Simulation summary

When Al₃S₄ [Cmmm, #65] is calculated with GGA-PBEsol, the density of states within about 0.2 eV of the Fermi energy is 0.137 states/eV per atom, the Voigt–Reuss–Hill shear modulus is 51.33 GPa, the polycrystalline Young's modulus (Hill) is 126.0 GPa, the ν_VRH is 0.228, the polycrystalline P-wave velocity is 7.131 km/s and the transverse elastic wave velocity in the polycrystal is 4.234 km/s.

Measurements on unstrained Pb9Sb8S21 (semseyite, C2/c) find a band gap of 1.5 eV. When semseyite (Pb₉Sb₈S₂₁) (+1.12% shear strain between [100] and [010]) is calculated with r²SCAN, the calculated energy gap is 1.80 eV.

When Sc5AlGaN7 [R3m] (-1.5% biaxial strain in the (0001) plane, other dimensions held) is calculated with r²SCAN, the mean nearest-neighbour distance is 2.172 Å, the shortest Al–neighbor distance in the first coordination shell is 2.098 Å and the d_max from Al to its first coordination shell is 2.101 Å.

When Rb2NbBr2I4 [C2/m] (+0.5% uniaxial strain along [100]) is calculated with PBEsol+DMFT, the largest paramagnetic-state d-shell local moment at long times is 0.990 μB and the maximum short-time (τ = 0) d-shell moment is 1.725 μB.

When Ni₂AuZn [P4/mmm, #123] (at 5 GPa) is calculated with HSE (remark: doubtful: the cell isn't fully relaxed), the average volume per atom is 13.2 Å3/atom.

We ran GGA-PBEsol on BeZn4Te5 [I-4] and found that its directional harmonic mean hole mass ⟨1/m_h*⟩⁻¹ is 0.219 m0, its Voigt–Reuss–Hill shear modulus is 26.65 GPa, its polycrystalline Young's modulus (Hill) is 68.35 GPa, its second-order elastic constant C11 is 81.91 GPa and its second-order elastic constant C12 is 33.91 GPa.

When BiTaO4 [I41/amd] is calculated with r²SCAN, the bulk modulus K is 128 GPa.

We ran vdW-DF-cx on Bi8SeS5Te6 [Pm] (remark: doubtful: it includes the strain energy of another functional's geometry) and found that its E_form is -0.39 eV per atom.

When Pt₇Pd₂ [P3̄1m, #162] is calculated with WC, the density of states within about 0.2 eV of the Fermi energy is 1.866 states/eV per atom.

We ran PBEsol+DMFT on ordered Ta₃W₀.₅Mo₀.₅ [Cmmm, #65] and found that its largest paramagnetic-state d-shell local moment at long times is 0.084 μB, its maximum short-time (τ = 0) d-shell moment is 1.721 μB and its quasiparticle mass enhancement 1/Z is 1.014.

We ran HSE on Sn4C2TeSe [P-6m2] (at 6 GPa) and found that its average volume per atom is 18.8 Å3/atom.

When CaCdAs [C2/m] is calculated with SCAN (remark: doubtful: it includes the strain energy of another functional's geometry), the E_form is -0.84 eV per atom.

We ran HSE on GeHfO₃ [P4mm, #99] and found that its onset energy of strong light absorption (abs. coeff. 10/μm) is 4.466 eV, its R(589 nm) is 14.74 %, its RI at 589 nm is 2.246, its Im(ñ) at 589 nm is 0.000 and its Im(ñ) at 193 nm is 0.872.

As measured, Cu (Fm-3m) has a volume of 11.83 Å³/atom (diffraction). When Cu [Im-3m] is calculated with PET-MAD-S 1.6 (machine-learned potential), the average volume per atom is 11.5 Å3/atom.

We ran GGA-PBEsol on Fe₂Co₂Al₃Si [P4/mmm, #123] (P4/mmm order with 25% unlike pairs) (remark: doubtful) and found that its net magnetic moment μ is 0.05 Bohr magnetons per atom.

We ran WC on Mg2Ti2Ir2InAl [P-4m2] and found that its calculated energy gap is 0.78 eV.

Experimentally, CaPb3 (Pm-3m) has a volume of 29.25 Å³/atom (diffraction). We ran GGA-PBEsol on CaPb₃ [Pm3̄m, #221] and found that its average volume per atom is 28.8 Å3/atom.

We ran r²SCAN on HgPbS₂ [P4̄m2, #115] and found that its E_form is -0.30 eV per atom.

We ran r²SCAN on PbSnZn2Te4 [C2/m] and found that its E_form is -0.28 eV per atom.

We ran GGA-PBEsol on ZnN₆ [C2, #5] (-1% biaxial strain in the (001) plane) (remark: doubtful) and found that its electron effective mass is 1.28 m0.

We ran optB88-vdW on AuPbSb [F4̄3m, #216] (remark: without LO-TO splitting) and found that its highest optical phonon frequency at Γ is 91 cm⁻¹.

We ran GGA-PBEsol on ordered GaP₀.₅Sb₀.₅ [Pmc2₁, #26] and found that its E_form is -0.21 eV per atom.

When TaPtTe₅ [Cmcm, #63] (+3% biaxial strain in the (010) plane) is calculated with r²SCAN+D3(BJ), the density of states within about 0.4 eV of the Fermi energy is 0.316 states/eV per atom, the energy difference ΔE with respect to the unstrained lattice is 22.46 meV per atom and the half-trace of the in-plane stress tensor (compression negative) is 4.052 GPa.

We ran LDA on TiFeSi₂ [Fm3̄m, #225] (on the lattice of MnFeSi2) (remark: doubtful: the run may have ended in a false, metastable or unconverged electronic or spin state) and found that its density of states within about 0.2 eV of the Fermi energy is 1.845 states/eV per atom, its average electron speed at the Fermi level is 1.959 10⁵ m/s and its largest local spin magnetic moment μ_spin is 0.000 μB.

In experiments on unstrained Nb3Sn (Pm-3n), the volume is 18.33 Å³/atom (diffraction). We ran GGA-PBEsol on A15 Nb3Sn [Pm-3n] (+1% biaxial strain in the (001) plane) and found that its average volume per atom is 18.3 Å3/atom.

When TaW₂SiGe [Pmc2₁, #26] (on the lattice of TaNb2SiGe) is calculated with GGA-PBEsol, the density of states within about 0.4 eV of the Fermi energy is 0.649 states/eV per atom.

Measurements on UIn3 (Pm-3m) find a volume of 24.35 Å³/atom (diffraction). When UIn3 [Pm-3m] is calculated with HSE (remark: not the ground state), the average volume per atom is 25.2 Å3/atom.

We ran MACE-MPA-0 (machine-learned potential) on HfCrIr₆ [P4/mmm, #123] and found that its second-order elastic constant C44 is 207.3 GPa, its ν_VRH is 0.256, its polycrystalline P-wave velocity is 5.297 km/s, its transverse elastic wave velocity in the polycrystal is 3.032 km/s and its Debye temperature from elastic constants is 408.4 K.

We ran r²SCAN on Cs₂Rh₂NiS₄ [Cmcm, #63] and found that its E_form is -0.87 eV per atom.

When LiBiOSe [P4/nmm, #129] is calculated with MGGAC (remark: doubtful), the directional harmonic mean hole mass ⟨1/m_h*⟩⁻¹ is 0.940 m0.

When ThCu₂Sb₂ [P3̄m1, #164] (+2.25% biaxial strain in the (0001) plane) is calculated with OFR2, the average volume per atom is 23.6 Å3/atom.

We ran PBEsol+DMFT on Sc₄FeZn [P4/mmm, #123] and found that its largest paramagnetic-state d-shell local moment at long times is 0.256 μB, its maximum short-time (τ = 0) d-shell moment is 1.656 μB and its quasiparticle mass enhancement 1/Z is 1.069.